Simulation summary

formula & symmetry & case & theory & remark & result & experiment \\
\hline
Mn$_2$K$_2$RbF$_7$ & I4/mmm & - & DFT (r2SCAN) & not the ground state & volume per atom 15.9 Å^3/atom & - \\
ScVZn2 & P4/mmm & spins alternating (110) planes & DFT-LDA & doubtful: it includes the strain energy of another functional's geometry & energy difference E − E$_{FM}$ (reference initialized as FM) -14.68 meV per V atom & - \\
w-BN & P63mc & -1% biaxial strain in the (11-20) plane & GW (G0W0 from LDA) & - & theoretical band gap 7.02 eV & unstrained BN (hexagonal, P63/mmc): band gap = 6.4 eV (approximate) \\
GaInO$_3$ & Cm & - & RPBE & - & theoretical E$_g$ (direct) 1.212 eV & GaInO3 (β-Ga2O3 type, C2/m): band gap = 3.3 eV (approximate) \\
TiGaSb & Fdd2 & - & DFT (PBEsol) & - & average DOS within approximately ±0.2 eV of the Fermi level 0.385 states/eV per atom & - \\
HgCu7S6Te2 & P3m1 & - & DFT (PBEsol) & - & average DOS within approximately ±0.4 eV of the Fermi level 0.680 states/eV per atom & - \\
cubic zinc(II) selenide & - & - & MACE-MPA-0 (machine-learned potential) & - & polycrystalline shear modulus in the Voigt-Reuss-Hill approximation 26.41 GPa; isotropic Young's modulus in the Voigt–Reuss–Hill (VRH) scheme 68.74 GPa; elastic modulus C$_{11}$ 78.51 GPa; elastic modulus C$_{12}$ 47.25 GPa; elastic modulus C$_{44}$ 37.53 GPa & shear modulus = 29.1 GPa, Young's modulus = 70 GPa (polycrystal, CVD), C11 = 85.9 GPa (295 K, ultrasonic pulse echo), C12 = 48.8 GPa (cubic ZnS structure), C44 = 44.1 GPa (cubic ZnS structure) \\
Mo$_2$W$_2$SSe$_7$ & P3m1 & - & PET-OMAD-S (machine-learned potential) & doubtful: it includes the strain energy of another functional's geometry & E$_{form}$ -0.69 eV per atom & - \\
Ge$_5$Si & Imm2 & (001) plane strained biaxially by -0.75% & optB86b-vdW & - & energy relative to the unstrained structure 1.054 meV per atom; average in-plane normal stress (+ tensile, − compressive) -0.957 GPa & - \\
ReMo$_2$ & Fmmm & (001) plane strained biaxially by +2% & DFT (PBEsol) & - & lattice parameter a 3.163 angstrom; cell parameter along the b axis 4.495 angstrom; unit-cell edge length c 12.97 angstrom; crystal density 13.62 g/cm³; average distance from each atom to its closest neighbor 2.672 angstrom; shortest bond length from Mo to its first coordination sphere 2.672 angstrom & - \\
Cd4HgS5 & P3m1 & -1.6% uniaxial strain along [0001] & DFT (PBEsol) & - & electron effective mass 0.08 mₑ & - \\
Ni$_3$Co & P6$_3$/mmc & - & SCAN & - & average DOS within approximately ±0.2 eV of the Fermi level 1.203 states/eV per atom; spin polarization around the Fermi energy -78.74 %; largest local spin magnetic moment μ$_{spin}$ 2.050 μ_B & Ni3Co (alloy, Fm-3m): ordered moment = 1.9 μB (for Co, neutron diffuse scattering) \\
Fe6PtCu & P4/mmm & - & PET-OMat-S (machine-learned potential) & without LO-TO splitting & ω$_{max}$(Γ) 277 cm-1 & - \\
pyrite-type HInO$_2$ & - & starting from the Pa-3 structure & DFT (PBE) & doubtful: it includes the strain energy of another functional's geometry & E$_{form}$ -1.34 eV per atom & - \\
LaYO3 & P3m1 & +4.5% biaxial strain in the (10-10) plane & HSE06@PBE & - & theoretical band gap 5.89 eV & - \\
PbH$_2$GeO$_4$ & I-42d & under 6 GPa & DFT (PBEsol) & - & hole effective mass (harmonic mean over directions) 1.779 mₑ & - \\